First-principles data

Within r2SCAN+U+rVV10, Ni(CH3O2N2)2·2H2O in C2/c is found to have a computed E_gap of 4.52 eV. Within r²SCAN, GaNbTi2 in P4/mmm is found to have a computed E_gap of 0.00 eV. Within r2SCAN+rVV10, CdK2NpS4 in P2/m is found to have a computed E_gap of 1.26 eV. LiAgBr4 in C2/c was studied in HSE06, where its computed E_gap equals 1.14 eV. Within r²SCAN, Ba3NpNb2O9 in P-3m1 is found to have a computed E_gap of 0.00 eV. Within HSE06, AgCl6Mn2Na in R3 is found to have a computed E_gap of 4.76 eV. Within HSE06, GdSbTe3 in R3m is found to have a computed E_gap of 1.10 eV. CaAl4O7 in C2/c was studied in GW (G0W0@r2SCAN), where its computed E_gap equals 7.25 eV. CoF4O2 in P-1 was studied in HSE06, where its computed E_gap equals 0.14 eV. AgCuIn2Se4 in I-4 was studied in r2SCAN+rVV10, where its computed E_gap equals 0.11 eV. As measured, AgCuIn2Se4 (alloy, I-42d) has a band gap of 1.14 eV (film, optical absorption). C14H16F2N2O3 in P-1 was studied in HSE06, where its computed E_gap equals 4.45 eV. Ga3In5Sr2 in P-4m2 was studied in r²SCAN, where its computed E_gap equals 0.00 eV. Within HSE06, B2BaCuO5 in C2 is found to have a computed E_gap of 3.88 eV. NaO7P2Ti in P21/c was studied in HSE06, where its computed E_gap equals 3.08 eV. Within GW (G0W0@r2SCAN), rhombohedral BaTiO3 in R3m is found to have a computed E_gap of 4.25 eV. In the lab, BaTiO3 (tetragonal, P4mm) shows a band gap of 3.3 eV. TlUGeO5 in C2/c was studied in HSE06, where its computed E_gap equals 3.52 eV. Within HSE06, CaCl4CuRb in P21/m is found to have a computed E_gap of 4.45 eV. Within r2SCAN+rVV10, C11H11N9O3 in P-1 is found to have a computed E_gap of 2.53 eV. Within HSE06, LaPdRhSn2 in P21/m is found to have a computed E_gap of 0.00 eV. Within HSE06, C7H11NO3S in Cc is found to have a computed E_gap of 6.78 eV. BaCs2F6Pb in Fm-3m was studied in HSE06, where its computed E_gap equals 5.77 eV. Within HSE06, Au2O2Sr in I41/amd is found to have a computed E_gap of 2.22 eV. Within HSE06, Hf2NiGe2 in C2/m is found to have a computed E_gap of 0.00 eV. Within HSE06, ClH3O3Zn2 in Pnma is found to have a computed E_gap of 4.77 eV. Within r²SCAN, FLuO3Se in P21/m is found to have a computed E_gap of 4.34 eV. Within HSE06, H3NNaO3P in P63 is found to have a computed E_gap of 7.06 eV. Li2NiRh2O6 in C2/m was studied in r2SCAN+U, where its computed E_gap equals 0.00 eV. Within HSE06, Cs2KSc3F12 in R-3m is found to have a computed E_gap of 8.84 eV. Within HSE06, Br9Cs3NaV2 in C2/m is found to have a computed E_gap of 0.83 eV. Within HSE06, FrMn2O18P6 in C2/m is found to have a computed E_gap of 0.00 eV. P2Se7 in P-1 was studied in HSE06, where its computed E_gap equals 1.72 eV. Within HSE06, PSc6Te5 in C2/m is found to have a computed E_gap of 0.00 eV.